At the GGA-PBEsol level, wurtzite magnesia (space group P6$_{3}$mc) (remark: without LO-TO splitting) shows a top optical phonon of 519 cm-1. As measured, MgO (rocksalt, Fm-3m) has a highest zone-centre phonon of 396 cm⁻¹ (single crystal, 300 K, infrared spectroscopic ellipsometry).

According to PET-OMAD-S (machine-learned potential), BaIn$_{2}$ (space group P4/nmm) (-4.5% uniaxial strain along [110]) (remark: without LO-TO splitting) has a top optical phonon of 135 cm-1.

At the Stillinger-Weber (force field) level, Hg2SSe (space group Pmc21) (remark: without LO-TO splitting) shows a top optical phonon of 342 cm-1.

According to MACE-MPA-0 (machine-learned potential), SiGe (space group Pm) (-3% uniaxial strain along [001], other dimensions held) (remark: without LO-TO splitting) has a top optical phonon of 430 cm-1. Measurements on Si0.5Ge0.5 (diamond-type random alloy, Fd-3m) find a highest zone-centre phonon of 490 cm⁻¹ (film, 300 K, Raman scattering).

According to GGA-PBE, BiGaO$_{3}$ (space group I4/mcm) (remark: without LO-TO splitting) has a top optical phonon of 670 cm-1.

At the PET-MAD-S 1.6 (machine-learned potential) level, Al$_{2}$PSb (space group P$\bar{4}$m2) (remark: without LO-TO splitting) shows a top optical phonon of 379 cm-1.

According to MACE-MPA-0 (machine-learned potential), Ca$_{4}$AsBiO (space group I4mm) (remark: without LO-TO splitting) has a top optical phonon of 332 cm-1.

According to PET-OMAD-S (machine-learned potential), B2 CoGa (space group Pm-3m) (remark: without LO-TO splitting) has a top optical phonon of 237 cm-1.